Simulation summary

SnZrS3Se (space group Pmn21, #31), neutral Zr_{i}, 24-atom supercell, referenced to the pure elements / SevenNet-0+D3(BJ) (machine-learned potential) / formation energy E_f -2.90 eV
Al6GaInN8 (space group P3m1, #156), Si_{Al} (site 5 of 6), Si doping level: 16.7% / OFR2 / calculated HOMO-LUMO gap 0.000 eV
Ti4GaGeN2 (space group P-6m2), (11-20) surface, 7.5 Å film / DFT-r2SCAN / mean distance to the closest neighbouring atom 2.174 Å / slab thickness d between the centres of the outermost atoms 6.115 Å / minimum interatomic distance 1.942 Å
GaRbPH (space group P3m1, #156), Cs_{Rb}, 1 out of 9 / DFT-PBEsol / calculated max. energy gap near EF 1.576 eV / calculated HOMO-LUMO gap 1.576 eV
α-Fe2O3 (space group R-3c), (11-20) surface, 9.4 Å film / HSEsol / VBM depth below vacuum 6.11 eV; vs observed: Fe2O3 (hematite (alpha, corundum type), R-3c): ionisation energy = 6.6 eV (film, photoelectron spectroscopy)
Ba2Hf3O8 (space group C2/m), (110) surface, 17.1 Å film / DFT-PBEsol / surface formation energy 0.92 J m⁻²
Zn2PtZr (space group F-43m, #216) / DFT-r2SCAN / enthalpy of formation -0.66 eV/atom
BaGeAs2O8 (space group C2/m, #12), neutral Ge_{As}, supercell of 36 atoms / DFT-r2SCAN / net spin magnetic moment per cell 1 μ_B / maximum spin magnetic moment on a single atom 0.621 μ_B
Mo3WSe2Te6 (space group Cm, #8), neutral Se_{Te} (site 4 of 6), 24-atom supercell, referenced to the pure elements / BEEF-vdW (remark: doubtful: it includes the strain energy of another functional's geometry) / formation energy E_f -0.62 eV
Ti2Rh (space group Cmcm), neutral Ti vacancy (next to 6 Rh and 8 Ti), 36-atom cell, Ti-rich / DFT-HSE06 (remark: doubtful: it includes the strain energy of another functional's geometry) / formation energy E_f 2.76 eV
Ag2Pd9Fe (space group P4/mmm, #123), neutral Pd_{Ag}, 24-atom supercell, referenced to the pure elements / DFT-PBEsol / formation energy E_f -0.07 eV
SnGaMgN3 (space group Cc, #9), neutral V_{N} (next to 2 Ga, 1 Mg and 1 Sn), 36-atom supercell, referenced to the pure elements / optB88-vdW (remark: doubtful: it includes the strain energy of another functional's geometry) / formation energy E_f 2.77 eV
Ag3CsSe2 (space group C2/m, #12), (100) slab, 22.8 Å thick layer / DFT-HSE06 / calculated smallest direct gap 0.929 eV
ZnCaBaS3 (space group Cmcm, #63), neutral V_{Ca}, supercell of 36 atoms / HISS / calculated max. energy gap near EF 3.002 eV / maximum spin magnetic moment on a single atom 0.289 μ_B
PdTa2S6 (space group C2/m, #12), Se_{S} (site 2 of 3), 1 out of 18 / r2SCAN+D3(BJ) / density of states within about 0.4 eV of the Fermi energy 0.097 states/eV per atom
AlGa6InN8 (space group F-43m, #216) / DFT-r2SCAN / unit-cell parameter a 9.110 Å
CoSi4 (space group I4/mmm, #139) / BEEF-vdW / density of states within about 0.4 eV of the Fermi energy 0.291 states/eV per atom
TiZrSi (space group I4/mmm, #139), (001) slab, 14.7 Å thick layer / PET-OMAD-S (machine-learned potential) / surface formation energy 1.52 J m⁻²
Al8CoHf2 (space group P4/mmm, #123), Zr_{Hf}, 1 out of 8 / BEEF-vdW (remark: doubtful: it includes the strain energy of another functional's geometry) / substitution energy -0.40 eV
Tl2HgSiSe4 (space group I-42m), neutral Si-on-Hg antisite, 32-atom cell, from the pure elements / DFT-r2SCAN / formation energy E_f 0.89 eV
Sn2ZnMgAs4 (space group I-4, #82), Ga_{Mg}, 1 out of 5 / DFT-r2SCAN / unit-cell parameter a 5.957 Å / cell parameter along the c axis 11.93 Å / mean dopant–neighbour distance over the 4 closest atoms 2.498 Å / relative change in mean atomic volume -0.015 %
Co2IrTi3 (space group P-3m1, #164), (10-10) slab, 7.3 Å thick layer / DFT-PBEsol / surface formation energy 2.35 J m⁻²
beta-GaS (space group P63/mmc), Mn substituting for Ga, 1 in 16 / DFT-HSE06 (remark: doubtful: it includes the strain energy of another functional's geometry) / substitution energy 0.78 eV
BiFr9Sb2 (space group Immm, #71) / optB88-vdW (remark: doubtful: it includes the strain energy of another functional's geometry) / enthalpy of formation -0.38 eV/atom